Computed values

| crystal | space group | system | lab value | theory | remark | result |
|---|---|---|---|---|---|---|
| 15R-silicon carbide | - | - | SiC (3C, F-43m): smallest direct gap 6.0 eV (298 K) | AM05 | - | calculated minimum direct band gap 3.144 eV |
| NaRb2TeF | P4/mmm | - | - | PBEsol | without LO-TO splitting | highest optical phonon frequency at Γ 218 cm^-1 |
| Pb2PtS6 (lead platinum sulfide) | #12 | - | - | r²SCAN+rVV10 | - | volume 22.1 Å3/atom |
| Mg2CoPtCu4 intermetallic | #139 | - | - | r2SCAN | not the ground state | electronic DOS in a window of about ±0.2 eV centered on the Fermi energy 0.332 states/eV per atom; spin polarization around the Fermi energy -16.03 %; largest single-site spin moment (m_max) 1.795 μ_B |
| L21 MnCo2Ge | - | - | - | HSE06 | - | volume 11.8 Å3/atom |
| HfIrCu | Cmcm | - | - | HSEsol+SOC | - | electronic DOS in a window of about ±0.2 eV centered on the Fermi energy 0.447 states/eV per atom |
| SrAcInO4 | I4mm | - | - | AM05 | - | average electronic part of the relative permittivity 4.392; long-wavelength refractive index n∞ averaged over polarisation directions 2.096; double refraction (ne − no) 0.036 |
| ordered TiPtNiIn0.5Al0.5 | #115 | P = 9 GPa | - | HSE06 | - | volume 14.0 Å3/atom |
| BaCuSn3 intermetallic | #107 | (100) in-plane biaxial strain of +1% | - | PBEsol | - | lowest ω_opt(Γ) (< 0 if imaginary) 64.50 cm^-1 |
| Y3InN (yttrium indium nitride) | #221 | (001) in-plane biaxial strain of +2.25% | - | BEEF-vdW | - | lowest ω_opt(Γ) (< 0 if imaginary) 104.8 cm^-1 |
| Ru6Ge2Si | #174 | at the lattice parameters of Pd6Ge2Si | - | PBEsol | - | average nearest-neighbor distance 2.412 Å; Ru-site bond distance averaged over the first neighbor shell 2.685 Å |
| LiO (lithium peroxide) | #12 | - | LiO (P63/mmc): volume 8.37 Å³/atom (diffraction) | r2SCAN | - | volume 8.7 Å3/atom |
| CsSrTlCl6 (cesium strontium thallium chloride) | #149 | - | - | r2SCAN | - | E_f -1.86 eV/atom |
| ZnCo3Ge2 (zinc cobalt germanide) | #191 | - | - | MACE-MPA-0 (machine-learned potential) | - | volume 14.1 Å3/atom |
| 1T-vanadium diselenide | - | (0001) in-plane biaxial strain of +1.6% | - | HSE06+D3(BJ) | without LO-TO splitting | highest optical phonon frequency at Γ 344 cm^-1 |
| Pd6Ge2Si | P-6 | - | - | MACE-MPA-0 (machine-learned potential) | - | elastic stiffness c44 71.78 GPa; isotropic Poisson ratio (VRH) 0.370; vL (polycrystal) 4.540 km s⁻¹; vt (polycrystal) 2.061 km s⁻¹; Debye temperature from elastic wave velocities 279.2 K |
| Sc5BN6 | #10 | - | - | r²SCAN0 | - | volume 10.5 Å3/atom |
| Ga6Si5 (gallium silicide) | #167 | - | - | PET-MAD-S 1.6 (machine-learned potential) | - | lowest ω_opt(Γ) (< 0 if imaginary) 62.27 cm^-1 |
| BaAgGe3 (barium silver germanide) | #107 | - | - | r2SCAN | - | electron-phonon resistivity at 300 K 20.1 micro-ohm cm |
| Pd2Cu3 intermetallic | #12 | - | - | PBEsol | - | electronic DOS in a window of about ±0.2 eV centered on the Fermi energy 0.338 states/eV per atom; VRH shear modulus G 54.90 GPa; modulus of elasticity (Hill average) 149.7 GPa; orientationally averaged unscreened plasma frequency 5.659 eV; bulk resistivity × MFP, directional mean 11.38 10⁻¹⁶ Ω m²; isotropic Poisson ratio (VRH) 0.363 |
| MgCN2 | R-3m | at 12 GPa | - | LDA | - | volume 9.6 Å3/atom |
| ordered LiMg0.5Zn0.5As | #115 | - | - | WC | doubtful: it includes the strain energy of another functional's geometry | mixing energy relative to LiMgAs and LiZnAs in the F-43m structure 17.28 meV/atom |
| SiGe7 | P-4m2 | -2% uniaxial strain along [110] | - | PBEsol | - | volume 22.2 Å3/atom |
| Ti2SnS6 (titanium tin sulfide) | #164 | - | - | rVV10 | - | elastic stiffness c33 41.37 GPa; elastic stiffness c44 9.90 GPa; isotropic Poisson ratio (VRH) 0.252 |